Simulation summary

* CoAg<sub>2</sub>Al [P3m1, trigonal], ferromagnetic (10-10) planes stacked antiferromagnetically: PBE V/N 15.3 Å³ per atom
* FeSe (iron monoselenide) [P6<sub>3</sub>/mmc, hexagonal], at p = 3 GPa: PBEsol V/N 14.2 Å³ per atom [experiment: FeSe (P4/nmm) at ambient pressure: volume = 19.66 Å³/atom (295 K, diffraction)]
* InAlSb<sub>2</sub> [Ima2, orthorhombic]: PBE V/N 33.4 Å³ per atom
* α-quartz silicon(IV) oxide [P3<sub>2</sub>21, trigonal]: PBE V/N 13.4 Å³ per atom [experiment: volume = 12.57 Å³/atom (diffraction)]
* GaScO<sub>3</sub> [R3c, rhombohedral]: PBEsol V/N 10.6 Å³ per atom
* L12 trinickel silicide, biaxially strained by -1% in the (001) plane: GFN1-xTB (tight binding) V/N 12.5 Å³ per atom
* Au<sub>4</sub>Pb<sub>2</sub>P<sub>3</sub>Sb [Cm, monoclinic], under uniaxial strain of -1% in the [100] direction: PET-MAD-S 1.6 (machine-learned potential) V/N 23.4 Å³ per atom
* Al<sub>4</sub>AsP<sub>3</sub> [P-43m, cubic]: SevenNet-0 (machine-learned potential) V/N 21.5 Å³ per atom
* CuAu-ordered Ga<sub>2</sub>PAs [P-4m2, tetragonal]: AM05 V/N 21.4 Å³ per atom
* SnSi<sub>4</sub>Ge<sub>5</sub> [Cm, monoclinic], under uniaxial strain of +0.8% in the [001] direction: PET-OMAD-S (machine-learned potential) V/N 22.6 Å³ per atom
* Sr<sub>2</sub>HfZrO<sub>6</sub> [P4/mcc, tetragonal], biaxially strained by -0.75% in the (001) plane: PBE V/N 13.9 Å³ per atom
* Pb2TiMoO6 [#87]: r2SCAN V/N 12.5 Å³ per atom
* TaV<sub>2</sub>N<sub>3</sub> [P-6m2, hexagonal]: PET-OMat-S (machine-learned potential) V/N 9.4 Å³ per atom
* SnSiO<sub>4</sub> [P2, monoclinic], biaxially strained by +1% in the (001) plane: rigid-ion Morse (force field) V/N 16.3 Å³ per atom
* ZrSn3O8 [P-4m2]: PET-OMat-S (machine-learned potential) V/N 14.3 Å³ per atom
* rock-salt indium mononitride: GFN1-xTB (tight binding) V/N 14.3 Å³ per atom [experiment: InN (P63mc): volume = 15.39 Å³/atom (diffraction)]